DFT results

Ti3VNi2Al6 (space group P2/m) was studied in PET-OMat-S (machine-learned potential), where its softest optical mode frequency at q = 0 (negative if unstable) equals 76.05 cm-1.
NbReS2Se2 (space group P-6m2) (+1.5% biaxial strain in the (0001) plane) was studied in DFT (LDA), where its near-Fermi-level density of states (DOS, window half-width ≈ 0.2 eV) equals 0.690 states/eV per atom.
Within DFT (r2SCAN), Ag3Zn3InSn (space group Pm) (remark: doubtful: it includes the strain energy of another functional's geometry) is found to have an E_form of 0.1 eV atom⁻¹.
Within DFT-PBEsol, TiPd2Mg (space group P4/mmm) is found to have an E_form of -0.6 eV atom⁻¹.
TaNb2V2N5 (space group R3m) was studied in DFT-PBE, where its E_form equals -0.9 eV atom⁻¹.
ordered Mg0.125Zn0.875O (space group P3m1) (-1% biaxial strain in the (0001) plane) was studied in DFT (LDA), where its calculated E_g (direct) equals 0.831 eV.
TiTaAl6 (space group P4/mmm) was studied in DFT (r2SCAN), where its near-Fermi-level density of states (DOS, window half-width ≈ 0.2 eV) equals 0.255 states/eV per atom.
Within GFN1-xTB (tight binding), ordered Zr0.125Ti0.875N (space group C2/m) is found to have an incompressibility of 230 GPa.
Mg2N2O7 (space group C2/m) was studied in DFT-PBEsol (remark: without LO-TO splitting), where its ω_max(Γ) equals 1207 cm-1.
ordered AlSb0.5As0.5 (space group P-4m2) was studied in PET-OMAD-S (machine-learned potential), where its softest optical mode frequency at q = 0 (negative if unstable) equals 77.66 cm-1.
Sc2Ge2S5 (space group P-3m1) was studied in HSEsol, where its calculated E_g equals 1.3 eV.
Within hybrid DFT (HSE06), ordered WS1.5Te0.5 (space group P3m1) is found to have a calculated E_g of 0.9 eV.
Pt3PdGe2Si2 (space group Pm) (+1.6% uniaxial strain along [100]) was studied in r²SCAN+rVV10, where its near-Fermi-level density of states (DOS, window half-width ≈ 0.2 eV) equals 0.239 states/eV per atom.
In the lab, unstrained CaMn2Sb2 (trigonal CaAl2Si2-type, P-3m1) shows an ordered moment of 2.8 μB (for Mn, neutron diffraction). CaMn2Sb2 (space group P-3m1) (-1.6% biaxial strain in the (0001) plane) was studied in BLYP, where its max. atomic spin moment m_s equals 3.966 μ_B, its strain energy equals 3.579 meV atom⁻¹ and its average in-plane stress (σ_xx + σ_yy)/2 (tensile > 0) equals -1.292 GPa.
TiSi2GeO8 (space group P-1) was studied in DFT (r2SCAN), where its V/N equals 9 Å³ per atom.
Experiment gives unstrained MgO (Fm-3m) a volume of 9.34 Å³/atom (diffraction). Within DFT-PBEsol, rock salt magnesium monoxide (+2% uniaxial strain along [111]) is found to have a V/N of 9 Å³ per atom.
NaBiZr2O6 (space group P4/mmm) was studied in MACE-MPA-0+D3(BJ) (machine-learned potential), where its E_form equals -2.6 eV atom⁻¹.
HfNb2V3N6 (space group P3m1) was studied in DFT-PBEsol (remark: doubtful: it includes the strain energy of another functional's geometry), where its E_form equals -1.3 eV atom⁻¹.
Within DFT (r2SCAN), Ge2ZrHfO6 (space group Pmm2) is found to have a V/N of 14 Å³ per atom.
When unstrained PbSnO3 (phase not stated) is measured, the density is 8.1 g/cm³. lead metastannate (space group Amm2) (+0.75% biaxial strain in the (010) plane) was studied in DFT-PBE, where its unit-cell edge length a equals 4.150 Å, its b equals 5.822 Å, its c-axis length equals 5.954 Å, its theoretical density equals 8.632 g/cm3, its mean distance to the closest neighbouring atom equals 2.124 Å and its minimum first-shell distance around Pb equals 2.405 Å.
ordered PbS0.5Te0.5 (space group R-3m) was studied in DFT-PBEsol, where its V/N equals 29 Å³ per atom.
PtNiSi4 (space group R-3m) was studied in PET-OMat-S (machine-learned potential), where its elastic constant C44 equals 19.22 GPa.
Ru3NiCuAl3 (space group Amm2) (-0.5% biaxial strain in the (001) plane) was studied in MACE-MPA-0 (machine-learned potential), where its V/N equals 13 Å³ per atom.
Within PET-OMat-S (machine-learned potential), MnNiSeTe (space group P3m1) is found to have an incompressibility of 78 GPa.
Sr2HfZrO6 (space group P4/mcc) was studied in DFT-PBE, where its calculated E_g (direct) equals 3.949 eV.
Ca2PbHf3O9 (space group P4/mmm) was studied in DFT-PBE, where its hole effective mass (harmonic mean over directions) equals 1.681 m₀.
Within MACE-MPA-0 (machine-learned potential), Y2InGaO6 (space group P-3m1) is found to have a softest optical mode frequency at q = 0 (negative if unstable) of -179.7 cm-1.
Within PET-OMAD-S (machine-learned potential), InGa3N4 (space group P3m1) (+1% biaxial strain in the (0001) plane) is found to have a V/N of 13 Å³ per atom.
MnHgSSe (space group P3m1) (at 0.5 GPa) was studied in DFT-PBE (remark: doubtful), where its near-Fermi-level density of states (DOS, window half-width ≈ 0.2 eV) equals 0.044 states/eV per atom and its spin polarization near the Fermi level equals 42.47 %.
Zn3SSe2 (space group Imm2) was studied in DFT-PBE, where its softest optical mode frequency at q = 0 (negative if unstable) equals 67.46 cm-1, its average ε_∞ equals 6.863 and its zero-frequency electronic refractive index (directional average) equals 2.620.
A sheet of BiInSe3 (+2.4% uniaxial strain in its plane, at right angles to a shortest lattice vector) was studied in DFT-PBEsol, where its electron affinity χ equals 5.0 eV.
Within DFT-PBE, Ti2V3MoN6 (space group P3m1) is found to have a near-Fermi-level density of states (DOS, window half-width ≈ 0.4 eV) of 0.693 states/eV per atom.